CuAsS (Pmn2_1) by LDA -> volume per atom 16.3 Å³/atom [observed: CuAsS (Pnma): volume = 19.37 Å³/atom (diffraction)]
Cd5SSe2Te2 (R3m) by LAK -> DOS within ~0.2 eV of EF 0.139 states/eV per atom
Fe2Ni (C2/m) by PBEsol -> volume per atom 11.1 Å³/atom
Ta2CrMn2Co (C2/m) by vdW-DF2 -> DOS within ~0.4 eV of EF 1.370 states/eV per atom, excess enthalpy over a mechanical mixture of R-3m Ta2CrMn3 and R-3m Ta2CrCo3 -9.125 meV per atom
Nb6W (C2/m) by r2SCAN (remark: without LO-TO splitting) -> highest optical phonon frequency at Γ 218 cm-1
Sr3N2 (C2/m) by optB88-vdW (remark: doubtful: it includes the strain energy of another functional's geometry) -> formation energy per atom -0.75 eV per atom [observed: Sr3N2 (phase not stated): formation enthalpy = -382 kJ/mol]
NaNbOCl4 (C2) by rVV10 -> wavenumber of the lowest-lying optical phonon at the Brillouin zone centre (negative if imaginary) -45.91 cm-1
SrCaNCl (R3m) by HLE17 -> me* 0.70 m0
Ti4Bi2Sb5As (Amm2), -1.2% biaxial strain in the (010) plane by r2SCAN (remark: without LO-TO splitting) -> highest optical phonon frequency at Γ 282 cm-1
tetragonal AgInS2 by HSE06 -> calculated bandgap 1.52 eV [observed: band gap = 1.9 eV (chalcopyrite)]
PbCdSn2Se4 (C2/m) by PET-OMat-S (machine-learned potential) -> volume per atom 27.5 Å³/atom
MgGeO3 (R32) by HSEsol -> calculated bandgap 4.86 eV [observed: MgGeO3 (Pbca): optical gap = 5.68 eV (polycrystal, 295 K, diffuse reflectance)]